DFT results

DFT-PBEsol predicts that monoclinic YSc₃AlN₅ [Cm, No. 8] (biaxially strained by +1% in the (010) plane) has an E_strain of 2.331 meV atom⁻¹ and an average in-plane stress (σxx + σyy)/2 (tensile > 0) of 3.571 GPa. PET-OMat-S (machine-learned potential) predicts that monoclinic Co₅Pd₃ [C2/m, No. 12] has a bulk modulus K of 167 GPa. DFT-PBE predicts that 4H-ZnS (-4.5% biaxial strain in (0001), no Poisson relaxation) has a calculated minimum direct band gap of 2.275 eV. Experimentally, unstrained ZnS (4H, P63mc) has a band gap of 3.85 eV. AM05 gives HfZr2NbO8 [Pmm2] (remark: doubtful: it includes the strain energy of another functional's geometry) a formation energy from the elements of -3.1 eV/atom. PBE+D3(BJ) predicts that hexagonal MoSSe [P6₃mc, No. 186] (biaxially strained by +2.4% in the (0001) plane) has a lowest q = 0 optical phonon frequency ν_opt (minus sign if imaginary) of 31.40 cm-1. r2SCAN+D3(BJ) predicts that SrBaTi2O6 [P4/mmm] (+2% biaxial strain in the (001) plane) has a CBM effective mass of 0.64 m0. PBE+U gives monoclinic VGaO₂F₂ [C2/c, No. 15] a maximum local spin moment of 1.900 μ_B. DFT (r2SCAN) gives orthorhombic TiTaSi₄ [Amm2, No. 38] (remark: doubtful: it includes the strain energy of another functional's geometry) a formation energy from the elements of -0.4 eV/atom. PET-OMAD-S+D3(BJ) (machine-learned potential) gives In3Ga5Se6S2 [P3m1] (+2% biaxial strain in the (0001) plane, other dimensions held) an E_strain of 6.511 meV atom⁻¹ and an average in-plane stress (σxx + σyy)/2 (tensile > 0) of 2.085 GPa. DFT-PBE predicts that TiGe3O8 [C2/m] (-1% biaxial strain in the (010) plane) has a CBM effective mass of 1.29 m0. SCAN predicts that a free-standing 2D crystal of As₂S₃ (in-plane uniaxial ε = +1%, ⊥ shortest lattice translation) has a calculated E_gap of 2.2 eV. PET-OMat-S (machine-learned potential) predicts that gamma TiAl has an arithmetic mean of the Voigt and Reuss shear moduli of 62.19 GPa, a Young's modulus (Voigt–Reuss–Hill average) of 157.0 GPa, a second-order elastic constant C11 of 181.2 GPa, a second-order elastic constant C12 of 62.26 GPa, a second-order elastic constant C13 of 90.26 GPa and a second-order elastic constant C33 of 144.7 GPa. When TiAl (γ, P4/mmm) is measured, the shear modulus is 75.7 GPa (298 K) and the Young's modulus is 170 GPa (approximate value). DFT-PBEsol gives a free-standing 2D crystal of NbSnS₄ (in-plane uniaxial ε = +0.75%, ⊥ shortest lattice translation) a calculated E_gap of 0.0 eV. DFT-PBE gives GaSb-I (+1.5% strain along [110], no Poisson relaxation) a mean nearest-neighbor separation of 2.699 angstrom, a shortest Ga nearest-neighbour distance of 2.699 angstrom and a longest Ga bond length in the first coordination shell of 2.711 angstrom. DFT (r2SCAN) gives a free-standing 2D crystal of AlSe (uniaxial strain of +0.75% parallel to the shortest primitive vector) a unit-cell edge length a of 3.792 angstrom, a lattice parameter b of 9.973 angstrom, a mean nearest-neighbor separation of 2.457 angstrom, a distance between the outermost atomic planes of 3.167 angstrom, a shortest Se nearest-neighbour distance of 2.457 angstrom and a longest Se bond length in the first coordination shell of 2.477 angstrom. DFT (r2SCAN) gives hexagonal ScTe [P6₃/mmc, No. 194] (+1.5% strain applied along the [112̄0] axis) a length of lattice vector c of 13.69 angstrom, a theoretical density of 5.590 g/cm3, a mean nearest-neighbor separation of 2.921 angstrom, a shortest Sc nearest-neighbour distance of 2.900 angstrom, a longest Sc bond length in the first coordination shell of 2.998 angstrom and a ⟨ε⊥⟩ of -0.484 %. When unstrained ScTe (P63/mmc) is measured, a = 4.097, c = 13.602 Å (293 K, diffraction). When unstrained ScTe (hexagonal, P63/mmc) is measured, the density is 5.65 g/cm³ (298 K). DFT (LDA) gives GaS [R-3m] (-1.2% biaxial strain in the (0001) plane) a CBM effective mass of 0.48 m0. DFT-PBEsol gives hexagonal AuInSn₂ [P6̄m2, No. 187] (remark: doubtful) a DOS near EF (about ±0.2 eV) of 0.416 states/eV per atom. PET-MAD-S 1.6 (machine-learned potential) predicts that trigonal Ga₅InN₆ [P3m1, No. 156] (biaxially strained by -1% in the (0001) plane) has an E_strain of 2.907 meV atom⁻¹ and an average in-plane stress (σxx + σyy)/2 (tensile > 0) of -3.961 GPa. WC predicts that MnS [R-3m] (+0.8% uniaxial strain along [0001]) has a magnetic moment of 0.0 Bohr magnetons per atom. DFT-PBEsol predicts that β-NiZn [Pm3̄m, No. 221] has a theoretical density of 9.000 g/cm3, a mean nearest-neighbor separation of 2.459 angstrom, a unit-cell edge length a of 2.839 angstrom and an average distance from the Ni site to its 8 nearest neighbors of 2.459 angstrom. In experiments on NiZn (Pm-3m), a = 2.914 Å (β, CsCl (B2) type, high-temperature phase, near-equiatomic, not retained by quenching, X-ray diffraction). DFT-PBE predicts that K2OsCl4Br2 [Imm2] has a volume of 29 Å^3/atom. DFT-PBE predicts that YScInN3 [I4mm] (+1.5% biaxial strain in the (110) plane) has an out-of-plane strain normal to (110) of -1.053 %. MACE-MPA-0 (machine-learned potential) predicts that tetragonal HfZr₂SiO₈ [I4̄, No. 82] (sheared by +3% between the [001] and [100] axes) has an E_strain of 0.016 meV atom⁻¹ and a shear stress component of 0.076 GPa.